{"compound": "CsIrSe₂", "space_group": "P-3m1", "method": "r2SCAN", "remark": "without LO-TO splitting", "highest phonon wavenumber at q = 0 (without LO–TO splitting) [cm^-1]": 210}
{"compound": "CaY₂Au₃", "space_group": "P4/mmm", "method": "HSE06", "average DOS within approximately ±0.4 eV of the Fermi level [states/eV per atom]": 0.507}
{"compound": "AgLaSn", "space_group": "P6₃/mmc", "method": "r2SCAN+SOC", "average DOS within approximately ±0.2 eV of the Fermi level [states/eV per atom]": 0.213}
{"compound": "Nb₄B₂SnP", "space_group": "P-6m2", "method": "PBEsol", "remark": "without LO-TO splitting", "highest phonon wavenumber at q = 0 (without LO–TO splitting) [cm^-1]": 634}
{"compound": "Rb₂ZnO₂", "space_group": "Ibam", "system": "on the lattice of K2ZnO2", "method": "DD-RSH-CAM", "computed energy gap [eV]": 6.09}
{"compound": "LaAuPdIn", "space_group": "R3m", "method": "r2SCAN", "atomic volume [Å^3/atom]": 23.2}
{"compound": "ordered RbBr₀.₅I₀.₅", "space_group": "R-3m", "method": "PBEsol", "remark": "without LO-TO splitting", "highest phonon wavenumber at q = 0 (without LO–TO splitting) [cm^-1]": 88}
{"compound": "SrBiAsO6", "space_group": "P312", "system": "-1.2% biaxial strain in the (0001) plane", "method": "HSE06", "a-axis lattice constant [Å]": 5.156, "cell parameter along the c axis [Å]": 5.454, "ρ [g/cc]": 6.184, "average nearest-neighbor distance [Å]": 1.941, "shortest Sr–neighbor distance in the first coordination shell [Å]": 2.540, "d_max from Sr to its first coordination shell [Å]": 2.540}
{"compound": "Cd4ZnO5", "space_group": "I4", "method": "PBEsol", "enthalpy of formation [eV atom⁻¹]": -1.10}
{"compound": "MnCo₂Ge", "space_group": "Fm-3m", "measured": "saturation moment per atom = 1.28 μB", "method": "AM05", "magnetic moment per atom [Bohr magnetons per atom]": 1.25}
{"compound": "Ta₃W₂Mo", "space_group": "P4/mmm", "method": "PBEsol", "atomic volume [Å^3/atom]": 16.4}
{"compound": "BaCaPCl", "space_group": "R3m", "method": "PET-OMat-S+D3(BJ) (machine-learned potential)", "enthalpy of formation [eV atom⁻¹]": -1.78}
{"compound": "LaAlSe₂", "space_group": "P2₁", "system": "on the lattice of LaGaSe2", "method": "r2SCAN", "average nearest-neighbor distance [Å]": 2.650, "⟨dNN⟩ (Al site, 7-fold coordination) [Å]": 3.020}
{"compound": "PtGaF₆", "space_group": "C2/m", "method": "vdW-DF3-opt1", "remark": "doubtful: the average over energy may be far from the value at the Fermi level itself, and can even change the other way", "average DOS within approximately ±0.2 eV of the Fermi level [states/eV per atom]": 0.682}
{"compound": "Ba₄PbO₅", "space_group": "I4", "system": "+3% biaxial strain in the (001) plane", "method": "r2SCAN", "lowest zone-center optical phonon frequency (negative if imaginary) [cm^-1]": -100.5, "direction-averaged optical dielectric constant": 4.469, "isotropically averaged refractive index n(λ → ∞)": 2.114, "birefringence (ne − no)": -0.033}
{"compound": "marcasite-type FeSe₂", "system": "+3% biaxial strain in the (010) plane, other dimensions held", "method": "r2SCAN", "total energy per atom referenced to zero strain [meV/atom]": 27.33, "average of the two in-plane principal stresses (tension taken as positive) [GPa]": 8.358}
{"compound": "W2Mo3", "space_group": "I4/mmm", "method": "PBEsol", "electrical resistivity at 300 K [μΩ cm]": 5.7}
{"compound": "CuCNS", "space_group": "P63mc", "system": "+1% biaxial strain in the (10-10) plane", "measured": "unstrained CuCNS (Pbca): volume = 16.53 Å³/atom (diffraction)", "method": "MACE-MPA-0 (machine-learned potential)", "atomic volume [Å^3/atom]": 18.0}
{"compound": "CsCuSe", "space_group": "P2₁/m", "method": "MACE-MPA-0 (machine-learned potential)", "atomic volume [Å^3/atom]": 37.6}
{"compound": "V₅Ni", "space_group": "Cmmm", "system": "at 4.5 GPa", "method": "rev-vdW-DF2", "average DOS within approximately ±0.2 eV of the Fermi level [states/eV per atom]": 1.217}
{"compound": "Zr4BN3", "space_group": "Pm-3m", "method": "LDA", "atomic volume [Å^3/atom]": 12.0}
{"compound": "Ti₃Si₄C₇", "space_group": "R3m", "system": "-1% biaxial strain in the (10-10) plane", "method": "HSE06", "computed energy gap [eV]": 1.51}
{"compound": "NaGeN", "space_group": "P63mc", "method": "HSE06", "computed energy gap [eV]": 2.67}
{"compound": "ordered Sc₀.₂₅Ga₀.₂₅Al₀.₅N", "space_group": "Cmmm", "system": "-1.2% uniaxial strain along [100]", "method": "PBEsol on HSE06 bands with spin–orbit coupling", "directionally averaged electron mobility at 300 K [cm² V⁻¹ s⁻¹]": 234.8, "μe along the stress axis at 300 K [cm² V⁻¹ s⁻¹]": 337.2, "average electron mobility perpendicular to the stress at 300 K [cm² V⁻¹ s⁻¹]": 183.6, "μp at 300 K (isotropic average) [cm² V⁻¹ s⁻¹]": 114.0, "longitudinal hole mobility μh (along the stress, T = 300 K) [cm² V⁻¹ s⁻¹]": 214.1, "300 K mobility of holes averaged over directions perpendicular to the stress [cm² V⁻¹ s⁻¹]": 63.95}